Calculated properties

crystal, space group, case, functional, remark, result, lab value
ZrSnSSe3, P3m1, at 2 GPa, vdW-DF, -, volume 26 Å³ per atom, -
Pb₂O₃, P2₁/c, external pressure of 8 GPa, DFT (PBEsol), -, volume 14 Å³ per atom, Pb2O3 (P21/c) at ambient pressure: volume 15.28 Å³/atom (diffraction)
Ti₂In, Cmcm, (001)-plane biaxial strain: -1.5%, DFT (PBEsol), without LO-TO splitting, highest zone-center phonon frequency 288 cm⁻¹, -
alpha-Sr₂VO₄, I4/mmm, (100)-plane biaxial strain: +1.6%, r2SCAN+D3(BJ)-ATM, -, volume 13 Å³ per atom, unstrained Sr2VO4 (I4/mmm): volume 13.22 Å³/atom (diffraction)